DFT results

Boltzmann equation in r2SCAN+rVV10 gives SnGe4Te4Se [R3m] a ratio of coherence conductivity κc to total lattice thermal conductivity κL at room temperature (BTE with the r2SCAN functional) of 10.48 %, a κL anisotropy (max/min) at room temperature from the r²SCAN phonon BTE of 1.95, a smallest principal value of the lattice thermal conductivity tensor at room temperature from the Boltzmann transport equation with r²SCAN of 1.51 W m⁻¹ K⁻¹, a r2SCAN Boltzmann-equation mean phonon linewidth relative to frequency at room temperature of 1.81 % and a lattice thermal conductivity (κxx + κyy + κzz)/3 at room temperature (r2SCAN, BTE) of 2.47 W m⁻¹ K⁻¹.
Boltzmann equation in r2SCAN+rVV10 gives Tb3AlS6 [Cmc21] a ratio of coherence conductivity κc to total lattice thermal conductivity κL at room temperature (BTE with the r2SCAN functional) of 4.58 %, a κL anisotropy (max/min) at room temperature from the r²SCAN phonon BTE of 1.34, a smallest principal value of the lattice thermal conductivity tensor at room temperature from the Boltzmann transport equation with r²SCAN of 3.15 W m⁻¹ K⁻¹, a r2SCAN Boltzmann-equation mean phonon linewidth relative to frequency at room temperature of 1.51 % and an average lattice thermal conductivity at room temperature (r2SCAN+rVV10) of 3.86 W m⁻¹ K⁻¹.
When GaAs (F-43m) is measured, the thermal conductivity is 0.46 W/(cm K) (300 K). Boltzmann equation in r2SCAN gives cubic gallium arsenide a ratio of coherence conductivity κc to total lattice thermal conductivity κL at room temperature (BTE with the r2SCAN functional) of 0.28 %, a κL anisotropy (max/min) at room temperature from the r²SCAN phonon BTE of 1.00, a minimum over directions of the r2SCAN lattice thermal conductivity (LTC) at room temperature of 44.3 W m⁻¹ K⁻¹, a r2SCAN Boltzmann-equation mean phonon linewidth relative to frequency at room temperature of 0.47 % and a lattice thermal conductivity (κxx + κyy + κzz)/3 at room temperature (r2SCAN, BTE) of 44.31 W m⁻¹ K⁻¹.
Boltzmann equation in r2SCAN gives ordered ZnSiSb0.5As1.5 [C2, no. 5] a ratio of coherence conductivity κc to total lattice thermal conductivity κL at room temperature (BTE with the r2SCAN functional) of 0.41 %, a κL anisotropy (max/min) at room temperature from the r²SCAN phonon BTE of 1.10, a smallest principal value of the lattice thermal conductivity tensor at room temperature from the Boltzmann transport equation with r²SCAN of 15.81 W m⁻¹ K⁻¹, a r2SCAN Boltzmann-equation mean phonon linewidth relative to frequency at room temperature of 0.53 % and a Tr(κL)/3 (r2SCAN, T = 300 K) of 16.5 W m⁻¹ K⁻¹.
Boltzmann equation in r2SCAN+rVV10 gives InO (indium monoxide) [I4/mmm, no. 139] a ratio of coherence conductivity κc to total lattice thermal conductivity κL at room temperature (BTE with the r2SCAN functional) of 0.85 %, a κL anisotropy (max/min) at room temperature from the r²SCAN phonon BTE of 1.26, a smallest principal value of the lattice thermal conductivity tensor at room temperature from the Boltzmann transport equation with r²SCAN of 20.66 W m⁻¹ K⁻¹, a r2SCAN Boltzmann-equation mean phonon linewidth relative to frequency at room temperature of 1.71 % and an average lattice thermal conductivity at room temperature (r2SCAN+rVV10) of 24.3 W m⁻¹ K⁻¹.
Boltzmann equation in r2SCAN gives InGa2N3 [Cmc21, no. 36] a ratio of coherence conductivity κc to total lattice thermal conductivity κL at room temperature (BTE with the r2SCAN functional) of 0.00 %, a κL anisotropy (max/min) at room temperature from the r²SCAN phonon BTE of 1.10, a smallest principal value of the lattice thermal conductivity tensor at room temperature from the Boltzmann transport equation with r²SCAN of 62.91 W m⁻¹ K⁻¹, a mean relative phonon linewidth at room temperature (r2SCAN) of 0.3 % and a Tr(κL)/3 (r2SCAN, T = 300 K) of 66.4 W m⁻¹ K⁻¹.
Boltzmann equation in r2SCAN gives Cu2GaBS4 [I-4, no. 82] a ratio of coherence conductivity κc to total lattice thermal conductivity κL at room temperature (BTE with the r2SCAN functional) of 2.00 %, a κL anisotropy (max/min) at room temperature from the r²SCAN phonon BTE of 1.06, a smallest principal value of the lattice thermal conductivity tensor at room temperature from the Boltzmann transport equation with r²SCAN of 6.73 W m⁻¹ K⁻¹, a r2SCAN Boltzmann-equation mean phonon linewidth relative to frequency at room temperature of 1.90 % and a Tr(κL)/3 (r2SCAN, T = 300 K) of 6.9 W m⁻¹ K⁻¹.
Boltzmann equation in r2SCAN gives Al9Si2O16(BO3) [Cm, no. 8] a ratio of coherence conductivity κc to total lattice thermal conductivity κL at room temperature (BTE with the r2SCAN functional) of 5.55 %, a κL anisotropy (max/min) at room temperature from the r²SCAN phonon BTE of 1.59, a smallest principal value of the lattice thermal conductivity tensor at room temperature from the Boltzmann transport equation with r²SCAN of 10.03 W m⁻¹ K⁻¹, a r2SCAN Boltzmann-equation mean phonon linewidth relative to frequency at room temperature of 0.84 % and a Tr(κL)/3 (r2SCAN, T = 300 K) of 12.8 W m⁻¹ K⁻¹.
Boltzmann equation in r2SCAN+rVV10 predicts that Ca2Bi2Se5 [P-3m1, no. 164] has a ratio of coherence conductivity κc to total lattice thermal conductivity κL at room temperature (BTE with the r2SCAN functional) of 6.55 %, a κL anisotropy (max/min) at room temperature from the r²SCAN phonon BTE of 4.05, a smallest principal value of the lattice thermal conductivity tensor at room temperature from the Boltzmann transport equation with r²SCAN of 0.79 W m⁻¹ K⁻¹, a r2SCAN Boltzmann-equation mean phonon linewidth relative to frequency at room temperature of 1.94 % and a lattice thermal conductivity (κxx + κyy + κzz)/3 at room temperature (r2SCAN, BTE) of 2.38 W m⁻¹ K⁻¹.
Boltzmann equation in r2SCAN gives Y2AgS [Cmcm, no. 63] a ratio of coherence conductivity κc to total lattice thermal conductivity κL at room temperature (BTE with the r2SCAN functional) of 3.00 % and a r2SCAN Boltzmann-equation mean phonon linewidth relative to frequency at room temperature of 1.30 %.
Boltzmann equation in r2SCAN gives In2CS [I-42d, no. 122] a ratio of coherence conductivity κc to total lattice thermal conductivity κL at room temperature (BTE with the r2SCAN functional) of 0.73 %, a κL anisotropy (max/min) at room temperature from the r²SCAN phonon BTE of 1.11, a smallest principal value of the lattice thermal conductivity tensor at room temperature from the Boltzmann transport equation with r²SCAN of 14.96 W m⁻¹ K⁻¹, a mean relative phonon linewidth at room temperature (r2SCAN) of 0.7 % and a Tr(κL)/3 (r2SCAN, T = 300 K) of 15.53 W m⁻¹ K⁻¹.
Boltzmann equation in r2SCAN gives Ca3Ti2O7 [Cmc21, no. 36] a ratio of coherence conductivity κc to total lattice thermal conductivity κL at room temperature (BTE with the r2SCAN functional) of 31.91 %, a κL anisotropy (max/min) at room temperature from the r²SCAN phonon BTE of 1.09, a smallest principal value of the lattice thermal conductivity tensor at room temperature from the Boltzmann transport equation with r²SCAN of 3.32 W m⁻¹ K⁻¹, a mean relative phonon linewidth at room temperature (r2SCAN) of 3.8 % and a lattice thermal conductivity (κxx + κyy + κzz)/3 at room temperature (r2SCAN, BTE) of 3.50 W m⁻¹ K⁻¹.
Boltzmann equation in r2SCAN+rVV10 predicts that Cd5TeSe4 [P3m1] has a ratio of coherence conductivity κc to total lattice thermal conductivity κL at room temperature (BTE with the r2SCAN functional) of 5.55 %, a κL anisotropy (max/min) at room temperature from the r²SCAN phonon BTE of 1.33, a smallest principal value of the lattice thermal conductivity tensor at room temperature from the Boltzmann transport equation with r²SCAN of 2.50 W m⁻¹ K⁻¹, a r2SCAN Boltzmann-equation mean phonon linewidth relative to frequency at room temperature of 3.07 % and a lattice thermal conductivity (κxx + κyy + κzz)/3 at room temperature (r2SCAN, BTE) of 3.05 W m⁻¹ K⁻¹.
Boltzmann equation in r2SCAN predicts that AgCd3InS5 [P1, no. 1] has a ratio of coherence conductivity κc to total lattice thermal conductivity κL at room temperature (BTE with the r2SCAN functional) of 6.25 %, a κL anisotropy (max/min) at room temperature from the r²SCAN phonon BTE of 1.18, a smallest principal value of the lattice thermal conductivity tensor at room temperature from the Boltzmann transport equation with r²SCAN of 2.20 W m⁻¹ K⁻¹, a r2SCAN Boltzmann-equation mean phonon linewidth relative to frequency at room temperature of 1.77 % and a Tr(κL)/3 (r2SCAN, T = 300 K) of 2.33 W m⁻¹ K⁻¹.
When ZnS (F-43m) is measured, the thermal conductivity is 27 W/(m K) (300 K). Boltzmann equation in r2SCAN predicts that 4H-ZnS [P63mc] has a ratio of coherence conductivity κc to total lattice thermal conductivity κL at room temperature (BTE with the r2SCAN functional) of 1.00 %, a κL anisotropy (max/min) at room temperature from the r²SCAN phonon BTE of 1.04, a smallest principal value of the lattice thermal conductivity tensor at room temperature from the Boltzmann transport equation with r²SCAN of 30.11 W m⁻¹ K⁻¹, a r2SCAN Boltzmann-equation mean phonon linewidth relative to frequency at room temperature of 1.80 % and a Tr(κL)/3 (r2SCAN, T = 300 K) of 30.9 W m⁻¹ K⁻¹.
Boltzmann equation in r2SCAN+rVV10 predicts that HgBeTe2 [I-42d, no. 122] has a ratio of coherence conductivity κc to total lattice thermal conductivity κL at room temperature (BTE with the r2SCAN functional) of 5.22 %, a r2SCAN+rVV10 anisotropy ratio (max/min) of the lattice thermal conductivity at room temperature of 1.12, a minimum over directions of the lattice thermal conductivity (LTC) at room temperature using r²SCAN with a dispersion correction of 1.57 W m⁻¹ K⁻¹, a mean phonon Γ/ω (r2SCAN+vdW, 300 K) of 2.4 % and a lattice thermal conductivity (κxx + κyy + κzz)/3 at room temperature (r2SCAN, BTE) of 1.69 W m⁻¹ K⁻¹.